Calculated properties

Formula & Space group & Theory & Remark & Result & measured \\
\hline
MnCuNaS$_{2}$ & No. 10 & r²SCAN & - & density 3.62 g/cm³; energy above competing phases 58 meV/atom; cohesive energy 3.73 eV/atom & - \\
InPb$_{2}$CsSe$_{4}$ & No. 63 & r2SCAN+rVV10 & - & magnetic moment 0.0 μB per atom & - \\
HfAuAl & P63mc & r²SCAN & - & formation energy -0.6 eV per atom & - \\
Fe$_{2}$SrP$_{2}$ & No. 139 & GGA-PBE & - & volume 17 Å³ per atom & - \\
MgSrS$_{2}$ & No. 186 & r2SCAN+rVV10 & - & density 2.85 g/cm³; energy above competing phases 186 meV/atom; cohesive energy 4.39 eV/atom & - \\
Cu2ZnWO5 & P4/n & r²SCAN & - & density 6.72 g/cm³; energy above competing phases 159 meV/atom; cohesive energy 4.93 eV/atom & - \\
Ca3Ni7Cu2 & R-3m & r²SCAN & the magnetic order is undecided & magnetic moment 0.1 μB per atom & - \\
orthorhombic TiYO$_{3}$ & - & GGA-PBE & - & volume 12 Å³ per atom & volume = 11.55 Å³/atom (293 K, diffraction) \\
monoclinic CoPb$_{2}$TeO$_{6}$ & No. 12 & r²SCAN & - & density 8.99 g/cm³; energy above competing phases 75 meV/atom; cohesive energy 4.17 eV/atom & CoPb2TeO6 (cubic, Fm-3m): density = 8.994 g/cm³ (single crystal, X-ray density from cell) \\
V$_{2}$CaO$_{4}$ & No. 14 & r2SCAN+U & - & formation energy -2.8 eV per atom & - \\
Be$_{2}$Tl$_{3}$NaF$_{8}$ & No. 164 & HSE & - & volume 16 Å³ per atom & - \\
zinc-blende InAs & F-43m & HSE & - & theoretical band gap 0.3 eV & band gap = 0.36 eV (cubic, 300 K) \\
V$_{2}$MnO$_{5}$ & No. 63 & GGA-PBE & - & magnetic moment 0.0 μB per atom & - \\
AgTiF6 & C2 & r²SCAN & - & formation energy -2.7 eV per atom & - \\
Cu$_{2}$SrGeSe$_{4}$ & No. 40 & r2SCAN+rVV10 & - & volume 23 Å³ per atom & - \\
HfCoP & F-43m & r²SCAN & - & volume 15 Å³ per atom & - \\